First-principles data

We ran SevenNet-0 (machine-learned potential) on cubic ordered Si$_{0.25}$Ge$_{0.75}$C [P$\bar{4}$3m] (under uniaxial strain of +2% in the [001] direction, other dimensions fixed) and found that its E$_{strain}$ is 4.010 meV atom⁻¹ and its σ (uniaxial, tension positive) is 5.367 GPa. We ran DFT (PBEsol) on tetragonal Ge$_{3}$Si$_{2}$Sn [I$\bar{4}$m2] (-1.5% (001) biaxial strain) and found that its calculated VBM–CBM gap is 0.2 eV. We ran PBE+D3(BJ) on trigonal NbS$_{2}$Se$_{2}$Sn [P3m1] and found that its volume per atom is 22 Å³ per atom. We ran DFT (PBE) on orthorhombic ordered In$_{0.5}$Al$_{0.5}$As$_{0.25}$P$_{0.25}$Sb$_{0.5}$ [Pmm2] (-3% strain applied along the [100] axis) and found that its E$_{strain}$ is 5.987 meV atom⁻¹ and its σ (uniaxial, tension positive) is -2.076 GPa. When Ti2SSe3 [P3m1] is calculated with PBE+D3(BJ), the formation enthalpy is -1.2 eV atom⁻¹. When Cd1 Mo1 O6 Si1 [P312, No. 149] is calculated with BLYP, the elastic constant C$_{33}$ is 127.7 GPa, the elastic constant C$_{44}$ is 32.41 GPa, the Poisson's ratio (Voigt–Reuss–Hill average) is 0.326, the longitudinal sound speed in the polycrystalline material is 5.944 km s⁻¹, the polycrystalline transverse sound velocity is 3.018 km s⁻¹ and the Debye temperature (elastic) is 438.6 K. When InI [P63/mmc] is calculated with PET-OMAD-S (machine-learned potential), the volume per atom is 50 Å³ per atom. Experiment gives InI (Cmcm) a volume of 37.35 Å³/atom (diffraction). When bixbyite indium sesquioxide is calculated with DFT (r2SCAN), the calculated VBM–CBM gap is 1.6 eV. Experimentally, it has a band gap of 2.8 eV (indirect).